* Sr2Ni3 [P-3m1]: PBEsol energy of formation -0.1 eV per atom
* Al3B5N8 [No. 187]: rev-vdW-DF2 energy of formation -0.6 eV per atom
* SnV2O6 [No. 15]: r²SCAN energy of formation -2.3 eV per atom
* Ti3Mo5 [P4/mmm]: OFR2 (remark: doubtful: it includes the strain energy of another functional's geometry) energy of formation -0.1 eV per atom
* TlAlPAs [No. 25]: rVV10 (remark: doubtful: it includes the strain energy of another functional's geometry) energy of formation -0.1 eV per atom
* cubic Laves phase LaAl2 [Fd-3m]: SevenNet-l3i5 (machine-learned potential) energy of formation -0.5 eV per atom [experiment: formation enthalpy -150.62 kJ/mol (298 K)]
* Mo4GaSiC2 [P-6m2]: PET-MAD-S 1.6 (machine-learned potential) energy of formation -0.1 eV per atom
* Bi2AsTe [No. 166]: RPA@r2SCAN energy of formation 0.0 eV per atom
* TaPtSi [No. 63]: MS-B86bl energy of formation -0.6 eV per atom
* HfZrAl [No. 194]: RPA@r2SCAN energy of formation -0.3 eV per atom
* YInS3 [No. 36]: HSE06+D3(BJ) (remark: doubtful: it includes the strain energy of another functional's geometry) energy of formation -1.6 eV per atom
* YScGa6 [No. 123]: HSE06 (remark: doubtful: it includes the strain energy of another functional's geometry) energy of formation -0.6 eV per atom
* vanadium ditelluride [No. 186]: r2SCAN+rVV10 energy of formation -0.4 eV per atom
* IrRu8 [No. 139]: PBEsol energy of formation 0.1 eV per atom
* K4Na2SbBi [P-6m2]: PET-MAD-S 1.6 (machine-learned potential) energy of formation -0.6 eV per atom
* Ca2TiO3F2 [No. 129]: vdW-DF-C09 (remark: doubtful: it includes the strain energy of another functional's geometry) energy of formation -3.7 eV per atom
* TiNbAs [No. 129]: PBEsol energy of formation -0.5 eV per atom
* cadmium metaniobate [No. 60]: MACE-MPA-0 (machine-learned potential) energy of formation -2.4 eV per atom
* C20H13Br2P [No. 2]: LDA (remark: doubtful: it includes the strain energy of another functional's geometry) energy of formation 0.0 eV per atom
* Hf2FeSi [No. 119]: HSE06 (remark: doubtful: the cells may be in different spin or electronic states, so their differences needn't come from the stated change) energy of formation -0.2 eV per atom
* Fe3PtNi2 [No. 156]: MS-PBEl (remark: doubtful: it includes the strain energy of another functional's geometry) energy of formation 0.1 eV per atom
* TlInCuCl2Br2 [No. 65]: WC energy of formation -0.8 eV per atom
* B2 TiRu: r²SCAN energy of formation -0.8 eV per atom [experiment: formation enthalpy -154 kJ/mol (calorimetry)]
* ordered AlP0.5Sb0.5 [No. 26]: r2SCAN+rVV10 (remark: doubtful: it includes the strain energy of another functional's geometry) energy of formation -0.4 eV per atom